Simulation summary

| Compound | Symmetry | Case | Functional | Remark | Result | observed |
|---|---|---|---|---|---|---|
| Ta-Al compound Ta2Al | I4/mmm | - | SOGGA | without LO-TO splitting | top zone-centre optical mode 313 cm⁻¹ | - |
| stannite CdCu2SiTe4 | - | +3% biaxial strain in the (110) plane | DFT-PBEsol | - | lowest zone-center optical phonon frequency (negative if imaginary) 44.48 cm⁻¹ | - |
| lanthanum titanium phosphide (LaTiP2) | R-3m | - | DFT-r2SCAN | - | cell volume per atom 20.7 Å3/atom | - |
| Au-Sn-In compound AuSn2In | P4/mmm | - | DFT-r2SCAN | - | ρ_0 × λ (∥ c) 9.052 10⁻¹⁶ Ω m² | - |
| indium aluminum selenide (InAlSe2) | Cm | - | DFT-HSE06 | - | calculated band gap 1.37 eV | - |
| magnesium cadmium zinc sulfide (MgCdZnS3) | P3m1 | - | DFT-HSE06 | - | calculated minimum direct band gap 2.701 eV | - |
| Rh-Pt-Sn compound RhPt2Sn2 | P-3m1 | - | DFT (LDA) | doubtful: the cell is unstable against strain in DFT | elastic stiffness c11 166.5 GPa; elastic stiffness c12 232.2 GPa; elastic stiffness c13 103.5 GPa; elastic stiffness c33 257.2 GPa; elastic stiffness c44 29.96 GPa | - |
| Ca-Ni-Al compound CaNi2Al | R-3m | - | DFT-PBEsol | without LO-TO splitting | top zone-centre optical mode 375 cm⁻¹ | - |
| thortveitite (Sc2Si2O7) | - | +3% biaxial strain in the (100) plane | DD-RSH-CAM | - | calculated band gap 8.61 eV | - |
| Ti2CN4 | P-3m1 | - | DFT (LDA) | - | calculated band gap 0.90 eV | - |
| V-Mo compound VMo | Cmmm | - | DFT-r2SCAN | - | cell volume per atom 14.4 Å3/atom | - |
| Sr-Rh-Zn compound SrRhZn | P-6m2 | - | DFT-r2SCAN | - | cell parameter a 4.256 angstrom; c 4.406 angstrom; density ρ 6.147 g/cm³; mean nearest-neighbor separation 2.738 angstrom | - |
| CaMg2S3 | Immm | - | DFT-HSE06 | - | calculated minimum direct band gap 4.250 eV | - |
| Ta2MnFeRu4 | I4/mmm | - | DFT-r2SCAN | - | calculated band gap 0.00 eV | - |
| β-Sn | - | - | DFT-r2SCAN | - | cell volume per atom 27.6 Å3/atom | volume = 27.06 Å³/atom (298 K, diffraction) |
| Rh-Cu-Pb compound Rh2CuPb | Fm-3m | - | DFT-HSE06 | - | cell volume per atom 15.2 Å3/atom | - |